Calculated properties

Within PET-OMat-S (machine-learned potential), Ti3C2 (space group R3m) (biaxial ε∥ = +3%, (0001) plane) is found to have an average volume per atom of 13 Å^3/atom.

TiMgS3 (space group P1) was studied in LDA, where its average volume per atom equals 19 Å^3/atom.

Within SevenNet-0 (machine-learned potential), niobium pentoxide (Nb2O5) (space group Pmm2) (biaxial ε∥ = -0.5%, (010) plane) is found to have an average volume per atom of 13 Å^3/atom. In experiments on unstrained Nb2O5 (C2/c), the volume is 11.91 Å³/atom (diffraction).

Within r2SCAN, delta′-niobium nitride is found to have an average volume per atom of 11 Å^3/atom. In the lab, it shows a volume of 10.55 Å³/atom (diffraction).

Within EAM (force field), Au2Pb (space group Fd-3m) (+0.8% biaxial strain in the (001) plane) is found to have an average volume per atom of 21 Å^3/atom. In the lab, unstrained Au2Pb (Fd-3m) shows a volume of 20.75 Å³/atom (diffraction).

HGaO2 (space group P2_13) was studied in MACE-MPA-0 (machine-learned potential), where its average volume per atom equals 8 Å^3/atom. Experiment gives HGaO2 (Pnma) a volume of 8.22 Å³/atom (293 K, diffraction).

Within LDA, Cd4SnS4Se (space group R3m) is found to have an average volume per atom of 21 Å^3/atom.

CdHgPtGd (space group F-43m) (uniaxially strained by +1.6% along [111]) was studied in SevenNet-l3i5 (machine-learned potential), where its average volume per atom equals 22 Å^3/atom.

ordered Cd0.5Hg0.5S (space group Pmn2_1) was studied in PET-OMat-S (machine-learned potential), where its average volume per atom equals 27 Å^3/atom.

Fe2CoNi (space group P4/mmm) (+1% uniaxial strain along [001]) was studied in PBEsol, where its average volume per atom equals 11 Å^3/atom.

VTaO5 (space group Cmcm) was studied in r2SCAN, where its average volume per atom equals 16 Å^3/atom. In experiments on VTaO5 (Pnma), the volume is 16.19 Å³/atom (diffraction).

RuTiBa2O6 (space group Amm2) (biaxial ε∥ = +1.5%, (001) plane) was studied in PBEsol+U (remark: doubtful), where its average volume per atom equals 13 Å^3/atom.

calcium metasilicate (CaSiO3) (space group Pnma) was studied in LDA, where its average volume per atom equals 9 Å^3/atom. Measurements on CaSiO3 (P-1) find a volume of 12.18 Å³/atom (diffraction).

Be4HgSSe4 (space group Imm2) was studied in r2SCAN+SOC, where its average volume per atom equals 19 Å^3/atom.

rock-salt LaAs (space group Fm-3m) was studied in r2SCAN, where its average volume per atom equals 30 Å^3/atom. Experimentally, it has a volume of 29.09 Å³/atom (diffraction).

ordered Sn0.4Si0.6C (space group R3m) was studied in rev-vdW-DF2, where its average volume per atom equals 13 Å^3/atom.

Within PBE, Ni4DyC (space group P6/mmm) is found to have an average volume per atom of 12 Å^3/atom.

SnMg2GeO6 (space group R3) (biaxial ε∥ = -1%, (11-20) plane) was studied in rigid-ion Morse (force field), where its average volume per atom equals 10 Å^3/atom.

Ba4SbNbS8 (space group C2/m) (uniaxially strained by +2.4% along [010]) was studied in PBE, where its average volume per atom equals 29 Å^3/atom.

RuCo3Si8 (space group Pmmm) was studied in LDA, where its average volume per atom equals 13 Å^3/atom.

HgBa2Ca2Cu3O8 (space group P4/mmm) was studied in PET-OMat-S (machine-learned potential), where its average volume per atom equals 15 Å^3/atom.

Within PET-OMat-S (machine-learned potential), AlNi2Ti2P (space group R3m) is found to have an average volume per atom of 15 Å^3/atom.

Within PBE, Al2YBN4 (space group Pm) is found to have an average volume per atom of 12 Å^3/atom.

Within PBE, Li3Au (space group Fm-3m) is found to have an average volume per atom of 16 Å^3/atom. When it is measured, the volume is 15.64 Å³/atom (diffraction).